First-principles data

Task: estimate the HSE06 result for Ga$_2$Al$_3$O$_8$ (100) (C2/m, monoclinic) (t$_{film}$ = 4.5 Å) (remark: doubtful: it includes the strain energy of another functional's geometry).
Answer: surface energy per unit area 1.1 J m⁻²

Q: What does PBEsol give for RaFAt (P4/nmm, tetragonal)?
A: The bulk modulus K is 29 GPa.

Q: What does LDA give for CaYRh$_2$ (110) (P4/mmm, tetragonal) (t$_{film}$ = 9.5 Å)?
A: The workfunction is 3.0 eV.

Q: What does r²SCAN give for VNbO$_4$ (001) (C2/m, monoclinic) (t$_{film}$ = 12.5 Å)?
A: The surface energy per unit area is 0.8 J m⁻².

Task: estimate the HSE06 result for a (110) film of Rb$_2$TeO$_2$F$_4$ (~10 Å slab cut parallel to {10-10} of the hexagonal parent structure, with Tl occupying the outermost Rb sites).
Answer: calculated energy band gap 4.5 eV

Task: estimate the PBEsol result for Cs$_5$AuAs$_2$ (11$\bar{2}$0) (R$\bar{3}$m, rhombohedral) (t$_{film}$ = 9.2 Å).
Answer: surface energy per unit area 0.3 J m⁻²

Task: estimate the r2SCAN+D3(BJ) result for the C$_{N}$ defect in VNCl$_4$ (P$\bar{1}$, triclinic) (substitution level 1/6).
Answer: lattice parameter a 5.911 Å, lattice parameter b 7.037 Å, unit-cell parameter c 7.647 Å, mean dopant–neighbour distance over the 2 closest atoms 1.676 Å and relative change in volume per atom 0.208 %

Q: What does HSE06 give for CaAuBiSe$_3$ (010) (P2$_1$/m, monoclinic) (t$_{film}$ = 6.0 Å)?
A: The calculated energy band gap is 2.6 eV.

Q: What does r²SCAN give for Er substituting for La in rhombohedral LaAlO3 (R-3c) (1 in 8)?
A: The calculated maximum bandgap in the neighbourhood of the Fermi energy is 2.475 eV and the calculated E$_{gap}$ (HOMO-LUMO) is 2.075 eV.
In the lab, undoped LaAlO3 (R-3c) shows a band gap of 5.6 eV (single crystal, optical measurement).

Task: estimate the PBEsol result for Y$_3$Au$_5$ (10$\bar{1}$0) (P$\bar{6}$2m, hexagonal) (t$_{film}$ = 18.9 Å).
Answer: electronic density of states near the Fermi level (within about 0.2 eV) 0.713 states/eV per atom

Task: estimate the r²SCAN result for the (100) surface of GaAlP2 (C2/m) (19.3 Å film).
Answer: ionisation energy 4.9 eV

Q: What does PBEsol give for Y3Tl (R-3m) (under +0.75% of biaxial strain in the (111) plane)?
A: The electronic density of states near the Fermi level (within about 0.4 eV) is 1.227 states/eV per atom.

Task: estimate the HSE06 result for Cl substituting for O in MnRhAsO (P4/nmm) (1 in 8) (remark: doubtful: it includes the strain energy of another functional's geometry).
Answer: substitutional energy 1.4 eV

Q: What does PBEsol give for Fe$_5$Pt$_4$Ni (110) (Pmmm, orthorhombic) (t$_{film}$ = 8.6 Å)?
A: The workfunction is 5.1 eV.

Q: What does SevenNet-l3i5 (machine-learned potential) give for a neutral Ca vacancy in CaPdPtGe2 (I-4m2) (25-atom cell, from the pure elements)?
A: The ΔE$_f$ is 2.7 eV.

Q: What does rev-vdW-DF2 give for MgPd$_5$Al$_4$ (110) (P4/mmm, tetragonal) (t$_{film}$ = 8.6 Å)?
A: The workfunction is 4.6 eV.